DFT results

Compound & Space group & System & Theory & Remark & Result & measured \\
\hline
Ag3Ni4Si & P4/mmm & at 9 GPa & GGA-PBEsol & doubtful: the average over energy may be far from the value at the Fermi level itself, and can even change the other way & electronic density of states near the Fermi level (within about 0.2 eV) 0.762 states/eV per atom & - \\
Ag$_3$Ta$_5$ & C2/m & - & r²SCAN & - & cell length a 10.16 Å; unit-cell edge length b 4.704 Å; c 6.451 Å; calculated density 14.35 g/cm³; average nearest-neighbor distance ⟨d$_{NN}$⟩ 2.697 Å; β (conventional cell) 112.8 deg & - \\
BaSrMg5Cd5 & Pmmm & - & PET-OMat-S (machine-learned potential) & - & Hill shear modulus 13.09 GPa; Hill-averaged Young's modulus 34.44 GPa; Hill-averaged Poisson ratio 0.316; longitudinal sound velocity v$_l$ (polycrystalline) 3.237 km s⁻¹; polycrystalline shear wave velocity 1.680 km s⁻¹; Θ$_D$ (elastic) 186.3 K & - \\
AlIn$_4$P$_4$Sb & R3m & - & GGA-PBEsol & - & average volume per atom 26.0 Å³/atom & - \\
manganese aluminium boride MAB phase & - & -1% [001] uniaxial strain & r²SCAN & - & electronic density of states near the Fermi level (within about 0.2 eV) 0.310 states/eV per atom; degree of spin polarisation around E$_F$ 56.12 %; maximum atom-resolved spin moment 0.523 μB; strain energy 1.362 meV atom⁻¹; σ (uniaxial, tension positive) -5.079 GPa & unstrained Mn2AlB2 (Cmmm): ordered moment = 0.71 μB (for Mn, at 1.6 K, by neutron diffraction) \\
Ta2W3Ga & Cmmm & - & PET-OMAD-S (machine-learned potential) & without LO-TO splitting & maximum zone-center phonon frequency (no LO-TO splitting) 209 1/cm & - \\
MoZn6 & Fm-3m & - & PBEsol+DMFT & - & largest persistent d-electron local moment in the paramagnet 0.375 μB; instantaneous d-shell moment (maximum over sites) 1.708 μB; quasiparticle mass enhancement 1.247 & - \\
NiBa$_4$ & Pm-3m & - & HISS & - & electronic density of states near the Fermi level (within about 0.2 eV) 0.726 states/eV per atom; Hill shear modulus 8.17 GPa; Hill-averaged Young's modulus 20.32 GPa; C11 21.58 GPa; C12 8.97 GPa; C44 9.72 GPa & - \\
AlCuAgPt & Pmmm & under biaxial strain of -0.8% in the (001) plane & r²SCAN & - & cell length a 3.525 Å; unit-cell edge length b 3.867 Å; c 4.195 Å; calculated density 11.43 g/cm³; average nearest-neighbor distance ⟨d$_{NN}$⟩ 2.616 Å; minimum distance from Ag to its nearest neighbors 2.616 Å & - \\
A15 AlMo$_3$ & - & under biaxial strain of +1.5% in the (111) plane & MGGAC & doubtful: the average over energy may be far from the value at the Fermi level itself, and can even change the other way & electronic density of states near the Fermi level (within about 0.2 eV) 0.470 states/eV per atom & - \\
MgCd3Se2Te2 & Cmm2 & - & PET-MAD-S 1.6 (machine-learned potential) & - & E$_f$ -0.81 eV atom⁻¹ & - \\
CdCu$_2$GeTe$_4$ & I-4 & - & vdW-DF2 & - & computed band gap 0.00 eV & - \\